Zr2TiSiO8 [Imm2] by DFT-PBEsol => mean atomic volume 10.9 Å3/atom
Fe4Pd5 [I4/mmm] by MACE-MPA-0 (machine-learned potential) => mean atomic volume 14.2 Å3/atom
Ti6RhTe2 [P-62m] by DFT-PBEsol => mean atomic volume 17.4 Å3/atom
Pd2AgZn [Fm-3m] by DFT-r2SCAN => mean atomic volume 15.0 Å3/atom
LaPtIrGe2 [I-4m2] by BLYP (remark: doubtful: it relaxed to a cell whose proportions differ from the given one's by over 8%) => mean atomic volume 21.0 Å3/atom
cubic sodium antimonide [Fm-3m] by DFT-r2SCAN => mean atomic volume 25.7 Å3/atom [experimental value: Na3Sb (P63/mmc): volume = 29.48 Å³/atom (diffraction)]
Mg3Zn2CdCl6 [C2/m] by PET-OMat-S (machine-learned potential) => mean atomic volume 29.7 Å3/atom
Hf4In [Immm] by SCAN+rVV10 => mean atomic volume 21.4 Å3/atom
ScHfW4 [F-43m] by SCAN => mean atomic volume 17.9 Å3/atom
Rb2SeO2F4 [I4/mmm] by DFT-HSE06 => mean atomic volume 18.3 Å3/atom
La3Y3InGa2Ge3 [C2] by DFT-r2SCAN => mean atomic volume 26.3 Å3/atom
Ba2Au4ZnGaIn2 [C222] by HSE12s => mean atomic volume 25.2 Å3/atom
LaPd2Ag3 [P6/mmm] by SevenNet-l3i5 (machine-learned potential) => mean atomic volume 20.5 Å3/atom
palladium diselenide [P2_1/c], at 2 GPa by PET-OMat-S (machine-learned potential) => mean atomic volume 20.6 Å3/atom [experimental value: PdSe2 (Pbca) at ambient pressure: volume = 21.20 Å³/atom (diffraction)]
PdNiGe2 [Pmc2_1] by DFT-HSE06 => mean atomic volume 14.6 Å3/atom
MgAgGaSe2S [P1] by PET-OMat-S (machine-learned potential) => mean atomic volume 25.0 Å3/atom